When AuTaSbS$_{5}$ (P-1) is calculated with r2SCAN+rVV10, the ΔH$_{f}$ is -0.5 eV per atom.

When Sc4MgSi2 (Cmcm) is calculated with DFT-r2SCAN, the ΔH$_{f}$ is -0.6 eV per atom.

When FeNi$_{7}$ (P-6m2) is calculated with DFT-r2SCAN, the ΔH$_{f}$ is 0.0 eV per atom.

We ran DFT-r2SCAN on BaAlSn$_{3}$ (C2/m) and found that its ΔH$_{f}$ is -0.4 eV per atom.

When GaSi$_{3}$N$_{5}$ (P2$_{1}$) is calculated with DFT-r2SCAN, the ΔH$_{f}$ is -1.0 eV per atom.

We ran r2SCAN+U on NaCu3Zn2Ru2O12 (Pn-3) and found that its ΔH$_{f}$ is -1.1 eV per atom.

When Mg2WSe5 (P21/c) is calculated with r2SCAN+rVV10, the ΔH$_{f}$ is -0.9 eV per atom.

When MnCr2VTe6 (I41/amd) is calculated with DFT-r2SCAN, the ΔH$_{f}$ is -0.5 eV per atom.

We ran DFT-r2SCAN on Ca$_{3}$MoO$_{5}$ (P2$_{1}$) and found that its ΔH$_{f}$ is -2.8 eV per atom.

When BaY$_{2}$TiO$_{6}$ (C2/m) is calculated with DFT-r2SCAN, the ΔH$_{f}$ is -3.6 eV per atom.

When Zr$_{2}$TiO$_{6}$ (P-62m) is calculated with DFT-r2SCAN, the ΔH$_{f}$ is -3.4 eV per atom.

When Al$_{2}$TaO$_{5}$ (P3) is calculated with DFT-r2SCAN, the ΔH$_{f}$ is -3.1 eV per atom.

We ran DFT-r2SCAN on AlBN$_{2}$ (P2$_{1}$) and found that its ΔH$_{f}$ is -1.4 eV per atom.

When (H3O)Mn(HSO4)(O2)(SO4)·4H2O (P-1) is calculated with r2SCAN+U+rVV10, the ΔH$_{f}$ is -1.2 eV per atom.

We ran DFT-r2SCAN on FeIrPt2 (I4/mmm) and found that its ΔH$_{f}$ is -0.1 eV per atom.

When infinite-layer CaCuO$_{2}$ is calculated with DFT-HSE06, the ΔH$_{f}$ is -1.8 eV per atom.

When Mn$_{2}$Ni$_{2}$SbAs (I-42d) is calculated with DFT-r2SCAN, the ΔH$_{f}$ is -0.4 eV per atom.

We ran DFT-r2SCAN on Sc2MoMn6 (I41/amd) and found that its ΔH$_{f}$ is 0.0 eV per atom.

When Mo2O3 (P4/mbm) (no spin) is calculated with DFT-r2SCAN, the ΔH$_{f}$ is -1.8 eV per atom.

When LaCo$_{4}$Al (Cmmm) is calculated with DFT-r2SCAN, the ΔH$_{f}$ is -0.1 eV per atom.

We ran r2SCAN+rVV10 on InAlSnO$_{4}$ (Pnma) and found that its ΔH$_{f}$ is -2.1 eV per atom.

When Ni7Fe22O40 (P-1) is calculated with r2SCAN+U, the ΔH$_{f}$ is -1.6 eV per atom.

We ran r2SCAN+rVV10 on Mn$_{3}$Se$_{2}$S (P-3m1) and found that its ΔH$_{f}$ is -1.0 eV per atom.

We ran DFT-r2SCAN on Mn$_{2}$Ni$_{2}$SiAs (P-6) and found that its ΔH$_{f}$ is -0.5 eV per atom.

When MgIrZn$_{2}$ (Fm-3m) is calculated with DFT-r2SCAN, the ΔH$_{f}$ is -0.3 eV per atom.

We ran r2SCAN+U on Mn2FeOsO6 (R3) and found that its ΔH$_{f}$ is -1.7 eV per atom.

When AgPb2O4 (R-3m) is calculated with DFT-r2SCAN, the ΔH$_{f}$ is -0.8 eV per atom.

When Ti$_{2}$O$_{3}$(NO$_{3}$)$_{2}$ (C2/m) is calculated with r2SCAN+U+rVV10, the ΔH$_{f}$ is -1.6 eV per atom.

When tetragonal SiS$_{2}$ is calculated with r2SCAN+rVV10, the ΔH$_{f}$ is -0.7 eV per atom. Experiment gives SiS2 (Ibam) a formation enthalpy of -250 kJ/mol, or -0.88 eV/atom (298 K, thermochemical tables).

We ran DFT-r2SCAN on K2NiF4-type Ca2GeO4 (I4/mmm) and found that its ΔH$_{f}$ is -2.7 eV per atom.

When Ba$_{2}$SrTi$_{2}$S$_{6}$ (I4/mmm) is calculated with DFT-HSE06, the ΔH$_{f}$ is -2.0 eV per atom.

When Zn$_{2}$TiO$_{3}$ (P-6m2) is calculated with r2SCAN+U, the ΔH$_{f}$ is -2.0 eV per atom.